{"compound": "MgZnO2", "space_group": "P-4m2, No. 115", "method": "SCAN", "calculated band-gap energy [eV]": 2.46, "expt.": "Mg0.5Zn0.5O (alloy): band gap = 4.5 eV (film, metastable solid solution)"}
{"compound": "SiIn", "space_group": "I-4m2, No. 119", "system": "under 2 GPa pressure", "method": "PBEsol", "volume per atom [Å^3/atom]": 20.1}
{"compound": "In2GaAlSe6", "space_group": "P-6m2, No. 187", "method": "PBEsol", "calculated band-gap energy [eV]": 0.00}
{"compound": "Al2SeS", "space_group": "P3m1", "method": "MACE-MPA-0+D3(BJ) (machine-learned potential)", "volume per atom [Å^3/atom]": 23.6}
{"compound": "Al3Ta3N8", "space_group": "Pm, No. 6", "system": "lattice fixed to that of Al3V3N8", "method": "PBE", "calculated min. direct gap [eV]": 1.854}
{"compound": "tetragonal BiOCl", "space_group": "P4/nmm", "system": "+4.5% uniaxial strain along [110]", "method": "MACE-MPA-0+D3(BJ) (machine-learned potential)", "volume per atom [Å^3/atom]": 18.8, "expt.": "unstrained BiOCl (P4/nmm): volume = 18.52 Å³/atom (diffraction)"}
{"compound": "TaSi3C2Ge2", "space_group": "P3m1", "method": "LDA", "electronic density of states near the Fermi level (within about 0.2 eV) [states/eV per atom]": 0.361}
{"compound": "Ge2SSe", "system": "ultrathin sheet, +4.8% in-plane biaxial strain", "method": "revPBE", "remark": "doubtful: it relaxed to a cell whose proportions differ from the given one's by over 8%", "ionization potential (IP) [eV]": 5.11}
{"compound": "cubic aluminium phosphide", "system": "biaxially strained by +1.6% in the (001) plane, cell otherwise fixed", "method": "LDA", "calculated min. direct gap [eV]": 2.550, "expt.": "unstrained AlP (F-43m): smallest direct gap = 3.6 eV (298 K)"}
{"compound": "Co3NiGe4", "space_group": "R3, No. 146", "system": "ε_biax = +1.6% in the (0001) plane", "method": "BLYP", "ΔE vs. the undeformed cell [meV/atom]": 3.133, "mean in-plane stress σ∥ (positive = tensile) [GPa]": 2.190}
{"compound": "cubic potassium bismuthide", "method": "MS2", "calculated band-gap energy [eV]": 0.54}
{"compound": "MgCu2", "space_group": "I4/mmm, No. 139", "method": "PBE", "lattice parameter a [Å]": 3.122, "density ρ [g/cm3]": 5.813, "average nearest-neighbor distance ⟨dNN⟩ [Å]": 2.596, "expt.": "MgCu2 (phase not stated): density = 5.8317 g/cm³ (single crystal, 80 K)"}
{"compound": "B20 cobalt monosilicide", "space_group": "P2_13, No. 198", "system": "ε_biax = -1.5% in the (001) plane", "method": "PBEsol", "lowest Γ-point phonon frequency excluding acoustic modes (imaginary reported as negative) [1/cm]": 206.5}
{"compound": "copper(II) pyroarsenate", "space_group": "C2, No. 5", "system": "ε_biax = -2% in the (100) plane", "method": "SevenNet-l3i5 (machine-learned potential)", "remark": "not the ground state", "volume per atom [Å^3/atom]": 12.9, "expt.": "unstrained Cu2As2O7 (C2/c): volume = 12.40 Å³/atom (293 K, diffraction)"}
{"compound": "Ta6O", "space_group": "C2/m, No. 12", "method": "PBEsol", "lattice parameter a [Å]": 4.849, "lattice constant b [Å]": 9.591, "lattice constant c [Å]": 4.845, "density ρ [g/cm3]": 16.33, "average nearest-neighbor distance ⟨dNN⟩ [Å]": 2.163, "β (conventional cell) [deg]": 96.02}
{"compound": "β-BiI", "space_group": "C2/m", "system": "started as C2/m (form 1)", "method": "PBE+D3(BJ)", "lattice parameter a [Å]": 14.56, "lattice constant b [Å]": 4.372, "lattice constant c [Å]": 10.48, "density ρ [g/cm3]": 7.074, "average nearest-neighbor distance ⟨dNN⟩ [Å]": 3.089, "β (conventional cell) [deg]": 109.0, "expt.": "a = 14.353, b = 4.423, c = 10.476 Å (beta, monoclinic base-centred, single crystal, 296 K, single-crystal X-ray diffraction, on the paper's own axes)"}
{"compound": "zirconium mononitride", "space_group": "P6_3/mmc, No. 194", "system": "ε_[11-20] = +0.75%, uniaxial", "method": "AM05", "electronic density of states near the Fermi level (within about 0.2 eV) [states/eV per atom]": 0.255}
{"compound": "Gd2CuGe2O8", "space_group": "Cm", "method": "PBE+U", "volume per atom [Å^3/atom]": 12.8}
{"compound": "PbAl2ZrO6", "space_group": "P4/mmm", "method": "PBEsol", "ΔHf [eV/atom]": -2.60}
{"compound": "Mo2SSe3", "system": "ultrathin sheet", "method": "PBE", "remark": "doubtful", "electron affinity χ [eV]": 3.82}
{"compound": "wurtzite aluminum arsenide", "system": "+1.5% [1-100] uniaxial strain, lateral dimensions fixed", "method": "CHGNet 0.3.0 (machine-learned potential)", "lowest Γ-point phonon frequency excluding acoustic modes (imaginary reported as negative) [1/cm]": 65.61}
{"compound": "CaBPF10", "space_group": "P-62m", "method": "PBE0@PBE", "calculated min. direct gap [eV]": 10.57}
{"compound": "LaY5O9", "space_group": "Cm, No. 8", "system": "ε_biax = +0.8% in the (001) plane", "method": "LDA", "remark": "doubtful", "mh* (harmonic average over directions) [mₑ]": 4.146}
{"compound": "Al3As2Sb", "space_group": "Cm, No. 8", "method": "PBE0", "calculated min. direct gap [eV]": 2.067}